First-principles data

With HSE, we obtain for monoclinic CsClF2(010) surface (C2/m, monoclinic) (12.1 Å thick film) a VBM depth below vacuum of 7.16 eV.

Calculations on an atomically thin sheet of rhombohedral Bi2PoSe2 (R3m, rhombohedral) (number of layers: 1) with r2SCAN+rVV10 (remark: doubtful) yield a VBM depth below vacuum of 6.14 eV.

With GGA-PBEsol, we obtain for a V_Co[0] center (16-fold site) in cubic NbCo5 intermetallic (F-43m, cubic) (24-atom supercell) an average outward displacement of the defect's nearest neighbors of 0.016 Å and a largest host-atom relaxation distance of 0.029 Å.

Calculations on a neutral Mn vacancy in BaMnCO3F2 (P63/m) (48-atom cell, from the pure elements) with r²SCAN yield an energy of formation of 3.35 eV.

With GGA-PBEsol, we obtain for monoclinic Y2Ag2Mg2Ga intermetallic (Cm, monoclinic) a ΔHf of -0.33 eV atom⁻¹.

With HSE, we obtain for monoclinic BaSiSe3(001) surface (C2/m, monoclinic) (5.3 Å thick film) an electron affinity (EA) of 2.25 eV.

With HLE16, we obtain for an O_P center (site 5 of 5) in monoclinic ordered Ga0.4Al0.6P (Cm, monoclinic) (1-in-15 replacement) a calculated largest Eg near the Fermi energy of 0.723 eV and a calculated ε(lowest unoccupied) − ε(highest occupied) of 0.710 eV.

Calculations on a Fe_Al[0] center in tetragonal Ru2FeAl intermetallic (P4/mmm, tetragonal) (32-atom supercell) with r2SCAN+rVV10 yield a near-Fermi-level density of states (DOS, window half-width ≈ 0.4 eV) of 0.610 states/eV per atom, a degree of spin polarisation around EF of 27.17 %, a net spin magnetisation per cell of 29.93 Bohr magnetons and a largest local magnetic moment (spin contribution) of 3.229 Bohr magnetons.

With TPSS, we obtain for lonsdaleite (carbon) a cell volume per atom of 5.7 Å^3/atom. Experiment gives it a volume of 5.56 Å³/atom (diffraction).

With GGA-PBEsol, we obtain for rhombohedral nickel iron tantalum oxide Ni2FeTaO6 (R3, rhombohedral) a calculated largest Eg near the Fermi energy of 0.508 eV and a calculated ε(lowest unoccupied) − ε(highest occupied) of 0.508 eV.

Calculations on an In_Ga center (3-fold site) in tetragonal iron trigallide (P42/mnm, tetragonal) (1-in-24 replacement) with vdW-DF3-opt2 (remark: doubtful: it includes the strain energy of another functional's geometry) yield a ΔE_sub of 0.58 eV.

With r2SCAN+SOC, we obtain for a Sc_Ca center in tetragonal calcium palladium phosphide CaPd4P2 (P42/mnm, tetragonal) (1-in-4 replacement) a near-Fermi-level density of states (DOS, window half-width ≈ 0.4 eV) of 0.509 states/eV per atom.